In experiments on unstrained Ru2Ge3 (P-4c2), the volume is 14.76 Å³/atom (diffraction). At the PET-OMat-S (machine-learned potential) level, Ru2Ge3 (P-4c2) (+1.5% biaxial strain in the (001) plane) shows a mean atomic volume of 15.9 Å³/atom.
At the optB88-vdW level, InGa₂Al₃Sb₆ (P3m1) shows a ΔHf of -0.19 eV/atom.
According to PBE0, MgBeCd₄Se₂Te₄ (C2) (uniaxial [010] strain of +2%) has a computed band gap Eg of 2.32 eV.
At the SCAN0 level, SiSn (Pmma) (+2.4% equibiaxial strain in (001)) shows a computed lowest direct bandgap of 0.869 eV.
At the vdW-DF-cx level, TiS₂ (I4₁/amd) shows a N(E) within ~0.2 eV of EF of 0.257 states/eV per atom.
At the PET-MAD-S 1.6 (machine-learned potential) level, La₃Ge (Pm3̄m) shows a mean atomic volume of 29.2 Å³/atom.
According to DFT-LDA, CuAu₂AgIn (P3m1) has a ΔHf of 0.06 eV/atom.
At the r2SCAN+D3(BJ) level, 2H-TaSe2 (P63/mmc) (+2.25% shear strain between [1-100] and [0001]) shows a N(E) within ~0.2 eV of EF of 0.781 states/eV per atom, an E(ε) − E(0) of 0.318 meV atom⁻¹ and a σ_shear of 0.200 GPa.
At the vdW-DF2 level, SnBi₄S₇ (P3̄m1) shows a ΔHf of -0.50 eV/atom.
According to rVV10, SnGeBi₂Se₅ (R3m) has a mean atomic volume of 29.2 Å³/atom.
According to HISS, RhTeS₂ (C2/m) has a mean atomic volume of 20.7 Å³/atom.
According to AM05, WRhPt (Imm2) has a ΔHf of -0.32 eV/atom.
According to PET-OMat-S (machine-learned potential), In₂PAs (R3m) (+2% equibiaxial strain in (0001)) has a lowest ω_opt(Γ) (< 0 if imaginary) of 37.87 cm-1.
According to PET-OMat-S+D3(BJ) (machine-learned potential), ZnCdSSe (Cm) (0.5 GPa) has a mean atomic volume of 23.7 Å³/atom.
According to rev-vdW-DF2, Cs₆Au₄BrCl (I4/mmm) has a B0 of 15 GPa.
According to PET-OMat-S (machine-learned potential), Mg₄ZnTe₅ (I4̄m2) has a B0 of 36 GPa.